Calculated properties

Formula & Space group & Functional & Result & measured \\
\hline
cubic AlO2Rb & Fd-3m & HSE06 & theoretical smallest valence-to-conduction band separation at the same k-point 5.14 eV & - \\
cubic O7Pt2Sc2 & Fd-3m & HSE06 & theoretical smallest valence-to-conduction band separation at the same k-point 4.06 eV & - \\
rhombohedral AsClSr2 & R-3m & HSE06 & theoretical smallest valence-to-conduction band separation at the same k-point 2.05 eV & - \\
triclinic Al3GaO6 & P-1 & HSE06 & theoretical smallest valence-to-conduction band separation at the same k-point 5.94 eV & Al3GaO6 (alloy, R-3c): band gap = 7.88 eV (film, XPS energy-loss onset) \\
monoclinic GaLaTe2 & P21/m & HSE06 & theoretical smallest valence-to-conduction band separation at the same k-point 1.60 eV & - \\
orthorhombic InLiMgO3 & Imm2 & HSE06 & theoretical smallest valence-to-conduction band separation at the same k-point 4.52 eV & - \\
tetragonal Li4O5U & I4/m & HSE06 & theoretical smallest valence-to-conduction band separation at the same k-point 4.11 eV; theoretical band gap including spin-orbit coupling 3.62 eV & - \\
tetragonal Ag2BGaSe4 & I-4 & r2SCAN & theoretical smallest valence-to-conduction band separation at the same k-point 1.37 eV & - \\
monoclinic C6F6N4O2 & P21/c & HSE06 & theoretical smallest valence-to-conduction band separation at the same k-point 5.53 eV & - \\
orthorhombic Ba2BiInSe5 & Cmc21 & HSE06 & theoretical smallest valence-to-conduction band separation at the same k-point 2.09 eV; theoretical band gap including spin-orbit coupling 1.64 eV & optical gap = 1.4 eV (powder, 298 K, diffuse reflectance) \\
rhombohedral Li2MoO4 & R-3 & HSE06 & theoretical smallest valence-to-conduction band separation at the same k-point 6.00 eV & - \\
monoclinic Al8O14Si & Cm & HSE06 & theoretical smallest valence-to-conduction band separation at the same k-point 5.23 eV & - \\